DFT results

We ran r²SCAN on ordered TaSi0.5Ge0.5 (space group Pmmm) and found that its crystallographic density D_x is 11.88 g/cm^3, its mean nearest-neighbour (NN) spacing is 2.607 angstrom, its a-axis lattice constant is 3.570 angstrom, its unit-cell parameter b is 3.799 angstrom, its c lattice constant is 4.769 angstrom and its mean Ta-site bond distance (CN = 12) is 2.878 angstrom. We ran r²SCAN on MgPd5Ga2 (space group I4/mmm) and found that its crystallographic density D_x is 9.731 g/cm^3, its mean nearest-neighbour (NN) spacing is 2.635 angstrom, its a-axis lattice constant is 4.099 angstrom, its c lattice constant is 14.13 angstrom and its mean Ga-site bond distance (CN = 12) is 2.692 angstrom. When MgAsF5 (space group Immm) is calculated with GGA-PBEsol, the crystallographic density D_x is 3.392 g/cm^3, the a-axis lattice constant is 3.681 angstrom, the unit-cell parameter b is 6.533 angstrom and the c lattice constant is 7.909 angstrom. When HgCuO (space group P21/m) is calculated with r²SCAN, the crystallographic density D_x is 9.002 g/cm^3, the mean nearest-neighbour (NN) spacing is 2.055 angstrom, the a-axis lattice constant is 5.875 angstrom, the unit-cell parameter b is 6.493 angstrom, the c lattice constant is 6.098 angstrom and the lattice parameter β (conventional cell) is 117.3 °. We ran r2SCAN+D3(BJ) on HfPtSnS6 (space group Cm) and found that its crystallographic density D_x is 5.921 g/cm^3, its mean nearest-neighbour (NN) spacing is 2.456 angstrom, its a-axis lattice constant is 13.38 angstrom, its unit-cell parameter b is 3.603 angstrom, its c lattice constant is 8.250 angstrom and its lattice parameter β (conventional cell) is 105.0 °. Experiment gives BaSnO3 (Pm-3m) a density of 7.238 g/cm³ and a = 4.123 Å (powder X-ray diffraction). When cubic BaSnO3 (space group Pm-3m) is calculated with GGA-PBEsol, the crystallographic density D_x is 7.193 g/cm^3, the mean nearest-neighbour (NN) spacing is 2.233 angstrom, the a-axis lattice constant is 4.125 angstrom and the mean Sn-site bond distance (CN = 6) is 2.063 angstrom. We ran HSE on In2Ga3Al2As7 (space group R3m) and found that its crystallographic density D_x is 4.944 g/cm^3, its mean nearest-neighbour (NN) spacing is 2.478 angstrom, its a-axis lattice constant is 4.099 angstrom, its c lattice constant is 70.44 angstrom and its mean As-site bond distance (CN = 4) is 2.513 angstrom. When BaCeAuTe3 (space group Cmcm) is calculated with GGA-PBEsol, the crystallographic density D_x is 7.495 g/cm^3, the mean nearest-neighbour (NN) spacing is 2.932 angstrom, the a-axis lattice constant is 4.457 angstrom, the unit-cell parameter b is 14.92 angstrom, the c lattice constant is 11.43 angstrom and the mean Ce-site bond distance (CN = 6) is 3.144 angstrom. When Pb4SSeTe2 (space group Fmmm) is calculated with HSE, the crystallographic density D_x is 7.943 g/cm^3, the mean nearest-neighbour (NN) spacing is 3.086 angstrom, the a-axis lattice constant is 8.867 angstrom, the unit-cell parameter b is 12.64 angstrom and the c lattice constant is 17.82 angstrom. We ran HSE on ordered Hg0.5Zn0.5Se (space group P-4m2) (ordered, space group Pm, 67% unlike pairs) and found that its crystallographic density D_x is 6.725 g/cm^3 and its mean nearest-neighbour (NN) spacing is 2.531 angstrom. When V2C (phase not stated) is measured, the density is 5.665 g/cm³ (X-ray). We ran r²SCAN on V2C (space group I4/mcm) and found that its crystallographic density D_x is 6.408 g/cm^3, its mean nearest-neighbour (NN) spacing is 2.201 angstrom, its a-axis lattice constant is 5.102 angstrom, its c lattice constant is 4.535 angstrom and its mean C-site bond distance (CN = 10) is 2.215 angstrom. When HfGaIr2 (space group Fm-3m) is calculated with r²SCAN, the crystallographic density D_x is 16.71 g/cm^3, the mean nearest-neighbour (NN) spacing is 2.733 angstrom, the a-axis lattice constant is 6.312 angstrom and the mean Ga-site bond distance (CN = 8) is 2.733 angstrom.